Calculated properties

HSE predicts that ilmenite-type GeO₃Zn ((112̄0) in-plane biaxial strain of -1.5%) has a calculated smallest direct gap of 4.648 eV and a median energy of the optical transitions of 12.41 eV.

PET-OMat-S (machine-learned potential) gives Zn4TeSSe2 [Cm] a transverse speed of sound in a polycrystal of 2.261 km/s and an elastic Debye temperature of 259.9 K.

GGA-PBEsol gives SrZnF₄ (strontium zinc fluoride) [Cmcm] (remark: doubtful) a hole mass (harmonic mean over directions) of 2.534 m_e.

SCAN+rVV10 gives Mg₂C (magnesium carbide) [Fm3̄m] (+1% [111] uniaxial strain) a volume of 13.2 Å³ per atom.

HSE predicts that Hf2Pd2GaBi [P-4m2] has a volume of 20.5 Å³ per atom.

r²SCAN gives Ag₂InO₄ (silver indium oxide) [I4₁/a] a lattice constant a of 5.784 Å, a lattice constant c of 10.05 Å, a density of 7.791 g/cm³ and a mean distance to the nearest neighbour of 2.087 Å.

MACE-MPA-0 (machine-learned potential) predicts that Ni2SiO4 [Fd-3m] has a volume of 9.6 Å³ per atom. In the lab, it shows a volume of 9.30 Å³/atom (296 K, diffraction).

DFT-LDA predicts that ordered Mo₀.₅W₀.₅C [P6̄m2] (constrained to the NbMoC₂ lattice) has a density of states within about 0.2 eV of the Fermi level of 0.202 states/eV per atom and a mean Fermi velocity of 5.022 10⁵ m/s.

EAM (force field) gives intermetallic TiNi₂ [Fd3̄m] a lowest optical phonon at the zone centre (negative if imaginary) of 84.50 cm⁻¹.

HISS predicts that intermetallic Fe₃Co₄Sn₂ [P3̄m1] (constrained to the Fe₃Co₄Ge₂ lattice) has a calculated band gap of 0.00 eV.

r²SCAN predicts that Mo₂SnC (molybdenum tin carbide) [R3m] has a formation energy of 0.04 eV per atom.

HSE predicts that ordered Cd₀.₄Hg₀.₆S [R3m] (+2.4% [11̄00] uniaxial strain) has a calculated smallest direct gap of 0.877 eV, an energy relative to the unstrained cell of 2.632 meV/atom and a uniaxial stress, positive in tension of 1.313 GPa.